Calculated properties

## F6LiRu (P312, no. 149), +3% biaxial strain in the (11-20) plane, other dimensions held
DFT (PBEsol) results
largest spin moment on one atom: 1.719 μB
energy relative to the unstrained cell: 4.171 meV/atom
mean in-plane stress, positive in tension: 1.670 GPa

## Ba2IrZnO6 (Fm-3m), -1% biaxial strain in the (001) plane
hybrid DFT (HSE06) results
remark: not the ground state
largest spin moment on one atom: 1.398 μB
energy relative to the unstrained cell: 1.505 meV/atom
mean in-plane stress, positive in tension: -1.854 GPa

## Cs3CuF6 (P-1, no. 2), at 6 GPa
r2SCAN+D3(BJ)-ATM results
largest spin moment on one atom: 1.228 μB

## Cs2FeO6Sr (Fm-3m, no. 225)
DFT (r2SCAN) results
remark: not the ground state
largest spin moment on one atom: 2.581 μB

## AgCuAsO4 (I-4), +4.5% shear strain between [100] and [001]
hybrid DFT (HSE06) results
largest spin moment on one atom: 0.788 μB
energy relative to the unstrained cell: 1.773 meV/atom
shear stress: 0.872 GPa

## GeCu2O4 (Fddd), +2% biaxial strain in the (110) plane, other dimensions held
r2SCAN+D3(BJ)-ATM results
largest spin moment on one atom: 0.680 μB
experiment: unstrained GeCu2O4 (I41/amd): ordered moment = 0.89 μB (for Cu, 2 K, neutron powder diffraction)

## La2TiInO6 (R-3)
DFT (r2SCAN) results
largest spin moment on one atom: 0.672 μB

## Ba2CoO3 (Immm, no. 71)
BEEF-vdW results
remark: doubtful
largest spin moment on one atom: 1.443 μB

## VTe2 (P-6m2), +1% biaxial strain in the (0001) plane
r2SCAN+rVV10 results
largest spin moment on one atom: 1.302 μB
energy relative to the unstrained cell: 2.122 meV/atom
mean in-plane stress, positive in tension: 1.052 GPa

## F2FeO2Sr2 (I4/mmm, no. 139), -2.4% uniaxial strain along [110]
hybrid DFT (HSE06) results
largest spin moment on one atom: 3.558 μB
energy relative to the unstrained cell: 5.576 meV/atom
uniaxial stress, positive in tension: -4.990 GPa

## F6FeRh (R-3, no. 148)
BLYP results
largest spin moment on one atom: 4.023 μB

## CuIO6Sr (P312, no. 149), -0.75% uniaxial strain along [1-100]
r2SCAN+D4 results
largest spin moment on one atom: 1.022 μB
energy relative to the unstrained cell: 0.343 meV/atom
uniaxial stress, positive in tension: -1.080 GPa

## ilmenite-type sodium manganese trichloride, -1.5% biaxial strain in the (11-20) plane
DFT (r2SCAN) results
largest spin moment on one atom: 4.564 μB
energy relative to the unstrained cell: 1.615 meV/atom
mean in-plane stress, positive in tension: -0.750 GPa

## Ga3GdO6 (R3, no. 146)
LDA+U results
largest spin moment on one atom: 6.861 μB

## GeMnRhTi (F-43m, no. 216), on the lattice of TiMnRhSn
SCAN results
remark: doubtful
largest spin moment on one atom: 3.192 μB

## Ni3O6Pt (R3, no. 146), +2% biaxial strain in the (0001) plane
AM05 results
largest spin moment on one atom: 1.250 μB

## MnSnF6 (P-1)
HISS results
largest spin moment on one atom: 4.497 μB

## BiFeB2O6 (R-3), on the lattice of YFeB2O6
DFT (PBEsol) results
largest spin moment on one atom: 3.930 μB

## Fe2NaSe4Tl (C2, no. 5), on the lattice of NaTlFe2S4
PBE0 results
largest spin moment on one atom: 3.309 μB

## FeCuC5N6O (I4mm), +1.2% biaxial strain in the (001) plane
r2SCAN+rVV10 results
largest spin moment on one atom: 0.739 μB
energy relative to the unstrained cell: 3.002 meV/atom
mean in-plane stress, positive in tension: 2.008 GPa

## F6FeRb (R-3m, no. 166)
SCAN results
largest spin moment on one atom: 2.394 μB

## cesium hexafluoroosmate(V) (R-3m, no. 166)
r2SCAN+D3(BJ) results
largest spin moment on one atom: 1.673 μB

## Hf2S4Se4TaV (C2/m, no. 12)
HSE06+D3(BJ) results
largest spin moment on one atom: 1.837 μB

## AlCe2O6Ti (R-3, no. 148)
hybrid DFT (HSE06) results
largest spin moment on one atom: 0.990 μB